DFT results

| Crystal | Symmetry | Case | Method | Remark | Calculated band gap [eV] | measured |
|---|---|---|---|---|---|---|
| rhombohedral Pb₂SSe | R3̄m, No. 166 | - | LAK | - | 1.1 | PbS0.5Se0.5 (alloy, Fm-3m): band gap 0.33 eV (300 K) |
| hexagonal Mg₂LaCu₉ | P6₃/mmc, No. 194 | - | DFT-LDA | - | 0.0 | - |
| orthorhombic CdZnSSe | Pmm2, No. 25 | - | PBE0@PBE | - | 2.5 | Cd0.5Zn0.5S0.5Se0.5 (wurtzite, P63mc): band gap 2.45 eV (film, 300 K, optical transmission) |
| TaInPCl | - | 2D sheet | HSE03 | doubtful: the step to a band edge, which was taken from another method's bands, may not hold here | 0.0 | - |
| TiNbRh4 | F-43m | - | revPBE | - | 0.0 | - |
| trigonal AlGaN₂ | P3m1, No. 156 | - | hybrid DFT (HSE06) | - | 4.0 | - |
| zinc-blende ZnO | - | - | hybrid DFT (HSE06) | - | 2.4 | band gap 3.27 eV (zinc blende) |
| rhombohedral Zn₃InAlO₆ | R3m, No. 160 | - | DFT (PBE) | - | 1.4 | - |
| Ga2PAs | R3m | - | B3LYP+D3(BJ)-ATM | - | 2.3 | Ga2PAs (alloy, F-43m): band gap 2.0 eV (300 K) |
| trigonal ScGe₂SbTe₅ | P3m1, No. 156 | - | hybrid DFT (HSE06) | - | 0.7 | - |
| orthorhombic cesium lead tribromide (CsPbBr₃) | Amm2, No. 38 | - | GW (G0W0 from PBE) | - | 2.9 | - |
| cubic Ba₂LaNbO₆ | Fm3̄m, No. 225 | - | HSE06@PBE | - | 4.9 | - |
| rhombohedral BiAlO₃ | R32, No. 155 | - | HSEsol | - | 2.1 | - |
| Hf2WTiO8 | Cmm2 | -2.4% uniaxial strain along [001] | optB88-vdW | - | 0.0 | - |
| In2GaAlO6 | Cm | - | DFT (r2SCAN) | - | 2.0 | - |
| tin monotelluride (SnTe) | - | 2D sheet | HSE06@PBE | - | 0.9 | - |